Simulation summary

Calculations on tungsten dioxydifluoride [No. 26] with r2SCAN+D4 yield a cell volume per atom of 19.4 Å^3/atom.
With r2SCAN meta-GGA, we obtain for ZnZrNb<sub>2</sub>O<sub>8</sub> [No. 3] a cell volume per atom of 11.7 Å^3/atom.
Calculations on Ba<sub>4</sub>TiNb<sub>9</sub>O<sub>18</sub> [No. 123] with r2SCAN meta-GGA yield a cell volume per atom of 13.2 Å^3/atom.
With vdW-DF-cx, we obtain for SnSb<sub>2</sub>Te<sub>4</sub> [No. 166] a cell volume per atom of 31.8 Å^3/atom. In the lab, SnSb2Te4 (R-3m) shows a volume of 31.94 Å³/atom (diffraction).
With r2SCAN meta-GGA, we obtain for AgPd5Se8 [F-43m] a cell volume per atom of 21.6 Å^3/atom.
With HSE06 hybrid DFT, we obtain for Al4C2SeS [I-4] a cell volume per atom of 15.8 Å^3/atom.
With r2SCAN+rVV10, we obtain for CuC<sub>2</sub>O<sub>2</sub>N<sub>4</sub>H [No. 19] a cell volume per atom of 11.5 Å^3/atom. Experiment gives CuC2O2N4H (P212121) a volume of 12.08 Å³/atom (296 K, diffraction).
With r2SCAN+rVV10, we obtain for Co2Sn13 [P-1] a cell volume per atom of 25.4 Å^3/atom.
Calculations on BaPtSi [No. 198] with r2SCAN+rVV10 yield a cell volume per atom of 24.5 Å^3/atom.
Calculations on Y<sub>8</sub>Sc<sub>7</sub>SbO<sub>24</sub> [No. 1] (non-spin-polarized) with r2SCAN0 yield a cell volume per atom of 12.4 Å^3/atom.
Calculations on CaAuIn [No. 62] with r2SCAN meta-GGA yield a cell volume per atom of 23.9 Å^3/atom. As measured, CaAuIn (Pnma) has a volume of 23.72 Å³/atom (diffraction).
Calculations on brownmillerite-type C2A with r2SCAN+rVV10 yield a cell volume per atom of 11.2 Å^3/atom.
With r2SCAN meta-GGA, we obtain for ScSnTe3 [P21/m] a cell volume per atom of 32.9 Å^3/atom.
With r2SCAN+rVV10, we obtain for ordered AgIn<sub>0.5</sub>Ga<sub>0.5</sub>TeSe [No. 5] a cell volume per atom of 28.9 Å^3/atom.
With r2SCAN+rVV10, we obtain for Sc<sub>5</sub>Ge<sub>4</sub> [No. 62] a cell volume per atom of 19.6 Å^3/atom.
With r2SCAN meta-GGA, we obtain for vacancy-ordered double perovskite rubidium hexabromostannate(IV) a cell volume per atom of 34.6 Å^3/atom.
With r2SCAN+rVV10, we obtain for ordered CdTe<sub>0.25</sub>Se<sub>0.75</sub> [No. 25] a cell volume per atom of 29.8 Å^3/atom.
Calculations on IrSi<sub>29</sub>N<sub>40</sub> [No. 1] with r2SCAN meta-GGA yield a cell volume per atom of 10.5 Å^3/atom.
With r2SCAN+rVV10, we obtain for GaSiO<sub>3</sub> [No. 15] a cell volume per atom of 11.1 Å^3/atom.
With r2SCAN0, we obtain for MgGa<sub>7</sub>Rh<sub>8</sub>F<sub>48</sub> [No. 148] a cell volume per atom of 11.6 Å^3/atom.
Calculations on LaCu<sub>3</sub>Zn<sub>2</sub> [No. 63] with r2SCAN meta-GGA yield a cell volume per atom of 16.8 Å^3/atom.
With r2SCAN meta-GGA, we obtain for orthorhombic Ti3AgN [Cmcm] a cell volume per atom of 14.2 Å^3/atom.
With HSE06 hybrid DFT, we obtain for CuNbO3 [C2/m] a cell volume per atom of 14.1 Å^3/atom. Experimentally, it has a volume of 13.54 Å³/atom (diffraction).
With r2SCAN+rVV10, we obtain for ordered Hg<sub>0.8</sub>Cd<sub>0.2</sub>Te<sub>0.2</sub>Se<sub>0.8</sub> [No. 160] a cell volume per atom of 30.0 Å^3/atom.
Calculations on zinc-blende InP [F-43m] with r2SCAN meta-GGA yield a cell volume per atom of 25.8 Å^3/atom. Measurements on it find a volume of 25.41 Å³/atom (diffraction).
With r2SCAN meta-GGA, we obtain for Mn<sub>4</sub>Co<sub>5</sub>Ga [No. 12] a cell volume per atom of 11.4 Å^3/atom.
Calculations on HfTaN<sub>2</sub> [No. 57] with DFT (PBEsol) yield a cell volume per atom of 10.9 Å^3/atom.
With r2SCAN meta-GGA, we obtain for Ba<sub>3</sub>MgTaNbO<sub>9</sub> [No. 156] a cell volume per atom of 13.7 Å^3/atom.
Calculations on Mn<sub>2</sub>Ni<sub>5</sub>Ge [No. 123] with r2SCAN meta-GGA yield a cell volume per atom of 11.4 Å^3/atom.
With r2SCAN+rVV10, we obtain for AgNb2S4 [P3m1] a cell volume per atom of 18.8 Å^3/atom.
With r2SCAN+U+rVV10, we obtain for Cs<sub>2</sub>Mn<sub>2</sub>Cl<sub>7</sub> [No. 65] a cell volume per atom of 30.1 Å^3/atom.
With DFT-LDA, we obtain for In<sub>5</sub>Bi<sub>3</sub> [No. 140] a cell volume per atom of 27.0 Å^3/atom.